1. Mg2VO3 (space group P-3m1): r2SCAN+U volume per atom 9.5 Å³ per atom
2. In2WN4 (space group Pmma): r²SCAN volume per atom 13.4 Å³ per atom
3. HfAl3Si (space group Pmmm): r²SCAN ΔEf -0.32 eV per atom
4. CaNi4Si4 (space group I4/m), (100) facet, without spin polarization: r²SCAN (remark: perhaps lowered by a distortion) E_surf 1.28 J/m^2
5. ScAg3GaBi3 (space group Pmm2): r2SCAN+rVV10 volume per atom 23.1 Å³ per atom
6. NiTe2 (nickel ditelluride) (space group Pnnm), reaction: uptake_S: the RPA on a reaction (on r2SCAN's orbitals) energy released on reaction with solid S (RPA) 0.28 eV per S atom
7. CrO (chromous oxide) (space group P4_2/mmc): r2SCAN+U altermagnetic (AM) stabilisation energy ΔE = min(E_non-AM) − min(EAM) -225.9 meV per magnetic atom
8. GaVO3 (space group R-3): r2SCAN+U shear modulus G 89.5 GPa, Young modulus 237 GPa
9. gamma-sodium aluminum dioxide, (100) facet: r2SCAN+rVV10 E_surf 1.45 J/m^2
10. Nb4WMo2Bi (space group Pmmm): r²SCAN mass per unit volume 11.15 g/cm³, energy relative to the most stable decomposition products 200 meV/atom, E_coh per atom 5.80 eV per atom, density of states at the Fermi level 0.76 per eV per atom
11. K2AgHgAsSe (space group P-3m1): r2SCAN+rVV10 magnetic moment 0.00 μB/atom
12. As4TeO13 (space group Imma): r²SCAN ΔEf -1.04 eV per atom
13. ScTiOsO6 (space group P312): r2SCAN+U shear modulus G 89 GPa, Young modulus 231 GPa
14. Cu2FeSc3O7 (space group R3m): r2SCAN+U shear modulus G 50 GPa, Young modulus 137 GPa
15. FeO(OH) (space group R3m): r2SCAN+U compression modulus 99 GPa; vs measured: FeO(OH) (Pnma): bulk modulus = 112.3 GPa (powder, energy-dispersive XRD in a multi-anvil press to 7.5 GPa)
16. NbNi3P3 (space group Amm2): r2SCAN+rVV10 ΔEf -0.67 eV per atom